Crystal; Symmetry; Case; expt.; Theory; Remark; Result
BaNaN; I4mm; -; -; OFR2; -; hole effective mass m_h* harmonically averaged over directions 0.574 m0
MgTiO3; C2/m; -; MgTiO3 (trigonal, R-3): formation enthalpy = -1572.6 kJ/mol (298 K); r2SCAN meta-GGA; -; formation energy from the elements -3.2 eV per atom
ordered In₀.₅Ga₀.₅S; R3m; -; -; DFT-LDA; -; mean atomic volume 23 Å^3/atom
Sn₅SiC₆; Cm; -; -; r2SCAN meta-GGA; -; formation energy from the elements 0.8 eV per atom
TiCrNiAl; F-43m; -; -; PET-OMat-S (machine-learned potential); -; min. optical phonon freq. at Γ (imag. as negative) 208.2 cm-1
GeSi₅C₅Sn; P3m1; (0001) in-plane biaxial strain of +0.8%; -; PET-MAD-S 1.6 (machine-learned potential); -; min. optical phonon freq. at Γ (imag. as negative) 80.96 cm-1
Ir₂CoNi intermetallic; C2/m; -; -; SevenNet-l3i5 (machine-learned potential); -; formation energy from the elements 0.1 eV per atom
ordered ScTe₀.₅Se₁.₅; P1; (010) in-plane biaxial strain of -1.5%; -; PET-OMat-S (machine-learned potential); -; min. optical phonon freq. at Γ (imag. as negative) 45.43 cm-1
lanthanum aluminum oxide LaAlO₃; Imma; -; -; vdW-DF3-opt1; -; min. optical phonon freq. at Γ (imag. as negative) 28.71 cm-1
FeCu2Al4; I4/mmm; -; -; DFT (PBEsol); -; "elastic modulus C33 223.3 GPa; elastic modulus C44 88.22 GPa; Poisson's ratio (Voigt–Reuss–Hill average) 0.257; longitudinal sound speed in the polycrystalline material 6.752 km/s; isotropic aggregate V_S 3.863 km/s; θ_D from elastic constants 534.5 K"
TiPtS2Se2; C2/m; -; -; rVV10; -; mean atomic volume 21 Å^3/atom
barium zinc germanide BaZnGe; P6₃/mmc; (0001) in-plane biaxial strain of +1.6%; -; rMGGAC; -; DOS within ~0.2 eV of E_F 0.126 states/eV per atom
ordered Sn₀.₁₂₅Si₀.₈₇₅; P3m1; under uniaxial strain of -2.4% in the [11̄00] direction, other dimensions fixed; -; r2SCAN meta-GGA; -; "average nearest-neighbor distance ⟨d_NN⟩ 2.368 angstrom; min. Si–1NN distance 2.339 angstrom; longest center-to-vertex distance in the Si coordination polyhedron 2.583 angstrom"
SrSb2O4; C2/m; -; -; rVV10; without LO-TO splitting; highest-frequency Γ mode without LO–TO splitting 695 cm-1
ordered Sc₀.₂₅In₀.₂₅Al₀.₅N; C2/m; -; -; LAK; doubtful: it includes the strain energy of another functional's geometry; formation energy from the elements -1.1 eV per atom
hcp Ir; -; -; Ir (Fm-3m): volume = 14.15 Å³/atom (diffraction); r2SCAN meta-GGA; -; mean atomic volume 14 Å^3/atom